Y3RhO [Pnma], spin-orbit: if heavy; phonons alone in r2SCAN, at 300 K; intrinsic (phonon-limited) resistivity ρ at 300 K 213.29 μΩ cm; electron mean free path at 300 K 1.6 nm
Sc2SbTe [P63/mmc], spin-orbit: if heavy; the Boltzmann equation for a metal (on r2SCAN's electron-phonon coupling, with PBEsol's spin-orbit correction); intrinsic (phonon-limited) resistivity ρ at 300 K 34.37 μΩ cm; phonon-limited resistivity at 300 K along the most conductive direction (r2SCAN, with any spin-orbit correction) 27.13 μΩ cm; ρ_max/ρ_min over directions (r2SCAN, SOC-corrected where applicable) 2.71; electron mean free path λ at 300 K (r2SCAN, with any SOC correction) 6.1 nm; τ_Drude (300 K, r2SCAN, SOC-corrected where applicable) 14.1 fs; ρ(300 K) for 8 nm × 8 nm wire (r2SCAN, SOC-corrected where applicable) 41.7 μΩ cm
Li3Mn5Ni5Ge5 [C2]; phonons alone in PBEsol, with the spins held in order, at 300 K; intrinsic (phonon-limited) resistivity ρ at 300 K 16.55 μΩ cm; electron MFP for e-ph scattering ℓ_e-ph(300 K) 11.1 nm
FeAl [P4/mmm]; phonons alone in PBEsol, with the spins held in order, at 300 K; intrinsic (phonon-limited) resistivity ρ at 300 K 46.48 μΩ cm; electron MFP for e-ph scattering ℓ_e-ph(300 K) 4.6 nm; vs measured: FeAl (Pm-3m): resistivity = 56.7 μΩ cm (295 K)
LiCu2O3 [Pmmn], spin-orbit: if heavy; phonons alone in r2SCAN, at 300 K; intrinsic (phonon-limited) resistivity ρ at 300 K 16.60 μΩ cm; electron mean free path λ at 300 K (r2SCAN, with any SOC correction) 8.8 nm
Hf2As3Se [P4mm], spin-orbit: if heavy; the Boltzmann equation for a metal (on r2SCAN's electron-phonon coupling, with PBEsol's spin-orbit correction); intrinsic (phonon-limited) resistivity ρ at 300 K 18.91 μΩ cm; phonon-limited resistivity at 300 K along the most conductive direction (r2SCAN, with any spin-orbit correction) 12.97 μΩ cm; ρ_max/ρ_min over directions (r2SCAN, SOC-corrected where applicable) 17.38; electron mean free path λ at 300 K (r2SCAN, with any SOC correction) 11.7 nm; τ_Drude (300 K, r2SCAN, SOC-corrected where applicable) 10.2 fs; ρ(300 K) for 8 nm × 8 nm wire (r2SCAN, SOC-corrected where applicable) 34.2 μΩ cm
HfVP [Pnma], spin-orbit: if heavy; the Boltzmann equation for a metal (on r2SCAN's electron-phonon coupling, with PBEsol's spin-orbit correction); intrinsic (phonon-limited) resistivity ρ at 300 K 43.96 μΩ cm; phonon-limited resistivity at 300 K along the most conductive direction (r2SCAN, with any spin-orbit correction) 40.06 μΩ cm; ρ_max/ρ_min over directions (r2SCAN, SOC-corrected where applicable) 1.34; electron mean free path at 300 K 6.1 nm; τ_Drude (300 K, r2SCAN, SOC-corrected where applicable) 16.4 fs; ρ(300 K) for 8 nm × 8 nm wire (r2SCAN, SOC-corrected where applicable) 67.1 μΩ cm
ScTiN2 [I4_1/amd], spin-orbit: if heavy; phonons alone in r2SCAN, at 300 K; intrinsic (phonon-limited) resistivity ρ at 300 K 23.23 μΩ cm; electron mean free path λ at 300 K (r2SCAN, with any SOC correction) 4.8 nm
ScHf3N4 [Cmmm], spin-orbit: if heavy; the Boltzmann equation for a metal (on r2SCAN's electron-phonon coupling, with PBEsol's spin-orbit correction); intrinsic (phonon-limited) resistivity ρ at 300 K 15.24 μΩ cm; phonon-limited resistivity at 300 K along the most conductive direction (r2SCAN, with any spin-orbit correction) 14.34 μΩ cm; ρ_max/ρ_min over directions (r2SCAN, SOC-corrected where applicable) 1.10; electron mean free path λ at 300 K (r2SCAN, with any SOC correction) 6.0 nm; τ_Drude (300 K, r2SCAN, SOC-corrected where applicable) 5.8 fs; ρ(300 K) for 8 nm × 8 nm wire (r2SCAN, SOC-corrected where applicable) 23.5 μΩ cm
CaPtSi [P2_13], spin-orbit: if heavy; the Boltzmann equation for a metal (on r2SCAN's electron-phonon coupling, with PBEsol's spin-orbit correction); intrinsic (phonon-limited) resistivity ρ at 300 K 29.63 μΩ cm; phonon-limited resistivity at 300 K along the most conductive direction (r2SCAN, with any spin-orbit correction) 29.63 μΩ cm; ρ_max/ρ_min over directions (r2SCAN, SOC-corrected where applicable) 1.00; electron mean free path at 300 K 13.2 nm; τ_Drude (300 K, r2SCAN, SOC-corrected where applicable) 22.1 fs; ρ(300 K) for 8 nm × 8 nm wire (r2SCAN, SOC-corrected where applicable) 59.4 μΩ cm
MnCoAs [F-43m]; phonons alone in PBEsol, with the spins held in order, at 300 K; intrinsic (phonon-limited) resistivity ρ at 300 K 46.00 μΩ cm; electron MFP for e-ph scattering ℓ_e-ph(300 K) 3.1 nm
Li3GaH [Pm-3m], spin-orbit: if heavy; phonons alone in r2SCAN, at 300 K; intrinsic (phonon-limited) resistivity ρ at 300 K 19.35 μΩ cm; electron mean free path λ at 300 K (r2SCAN, with any SOC correction) 7.0 nm
Y3Pd7Au2 [P4/mmm], spin-orbit: if heavy; the Boltzmann equation for a metal (on r2SCAN's electron-phonon coupling, with PBEsol's spin-orbit correction); intrinsic (phonon-limited) resistivity ρ at 300 K 9.45 μΩ cm; phonon-limited resistivity at 300 K along the most conductive direction (r2SCAN, with any spin-orbit correction) 8.57 μΩ cm; ρ_max/ρ_min over directions (r2SCAN, SOC-corrected where applicable) 1.39; electron mean free path λ at 300 K (r2SCAN, with any SOC correction) 34.6 nm; τ_Drude (300 K, r2SCAN, SOC-corrected where applicable) 43.2 fs; ρ(300 K) for 8 nm × 8 nm wire (r2SCAN, SOC-corrected where applicable) 27.4 μΩ cm
Ti2CN [R-3m], spin-orbit: if heavy; phonons alone in r2SCAN, at 300 K; intrinsic (phonon-limited) resistivity ρ at 300 K 12.91 μΩ cm; electron mean free path λ at 300 K (r2SCAN, with any SOC correction) 7.0 nm
Sc3Pd7Au2 [Cmmm], spin-orbit: if heavy; the Boltzmann equation for a metal (on r2SCAN's electron-phonon coupling, with PBEsol's spin-orbit correction); intrinsic (phonon-limited) resistivity ρ at 300 K 6.15 μΩ cm; phonon-limited resistivity at 300 K along the most conductive direction (r2SCAN, with any spin-orbit correction) 5.97 μΩ cm; ρ_max/ρ_min over directions (r2SCAN, SOC-corrected where applicable) 1.08; electron mean free path λ at 300 K (r2SCAN, with any SOC correction) 50.4 nm; τ_Drude (300 K, r2SCAN, SOC-corrected where applicable) 61.8 fs; ρ(300 K) for 8 nm × 8 nm wire (r2SCAN, SOC-corrected where applicable) 19.7 μΩ cm
Ti2B2C [R-3m], spin-orbit: if heavy; phonons alone in r2SCAN, at 300 K; intrinsic (phonon-limited) resistivity ρ at 300 K 6.62 μΩ cm; electron mean free path λ at 300 K (r2SCAN, with any SOC correction) 39.8 nm
V4NiB4 [C2/m], spin-orbit: if heavy; phonons alone in r2SCAN, at 300 K; intrinsic (phonon-limited) resistivity ρ at 300 K 25.71 μΩ cm; electron mean free path λ at 300 K (r2SCAN, with any SOC correction) 5.9 nm
YCu2Zn [P63/mmc], spin-orbit: if heavy; phonons alone in r2SCAN, at 300 K; intrinsic (phonon-limited) resistivity ρ at 300 K 23.94 μΩ cm; electron mean free path λ at 300 K (r2SCAN, with any SOC correction) 4.6 nm
NaPdAl4As2 [R-3m], spin-orbit: if heavy; phonons alone in r2SCAN, at 300 K; intrinsic (phonon-limited) resistivity ρ at 300 K 22.73 μΩ cm; electron mean free path λ at 300 K (r2SCAN, with any SOC correction) 19.5 nm
BaAg2 [P6/mmm], spin-orbit: if heavy; phonons alone in r2SCAN, at 300 K; intrinsic (phonon-limited) resistivity ρ at 300 K 14.17 μΩ cm; electron mean free path λ at 300 K (r2SCAN, with any SOC correction) 16.7 nm
FePd3 [I4/mmm]; phonons alone in PBEsol, with the spins held in order, at 300 K; intrinsic (phonon-limited) resistivity ρ at 300 K 5.40 μΩ cm; electron MFP for e-ph scattering ℓ_e-ph(300 K) 38.8 nm
Ge3Te4 [R-3m], spin-orbit: if heavy; the Boltzmann equation for a metal (on r2SCAN's electron-phonon coupling, with PBEsol's spin-orbit correction); intrinsic (phonon-limited) resistivity ρ at 300 K 77.84 μΩ cm; phonon-limited resistivity at 300 K along the most conductive direction (r2SCAN, with any spin-orbit correction) 60.99 μΩ cm; ρ_max/ρ_min over directions (r2SCAN, SOC-corrected where applicable) 2.85; electron mean free path λ at 300 K (r2SCAN, with any SOC correction) 2.9 nm; τ_Drude (300 K, r2SCAN, SOC-corrected where applicable) 4.4 fs; ρ(300 K) for 8 nm × 8 nm wire (r2SCAN, SOC-corrected where applicable) 76.7 μΩ cm
MgTiB4 [P6/mmm], spin-orbit: if heavy; phonons alone in r2SCAN, at 300 K; intrinsic (phonon-limited) resistivity ρ at 300 K 9.94 μΩ cm; electron mean free path λ at 300 K (r2SCAN, with any SOC correction) 23.5 nm
Co3Ni4Zn [I4/mmm]; phonons alone in PBEsol, with the spins held in order, at 300 K; intrinsic (phonon-limited) resistivity ρ at 300 K 4.04 μΩ cm; electron MFP for e-ph scattering ℓ_e-ph(300 K) 36.1 nm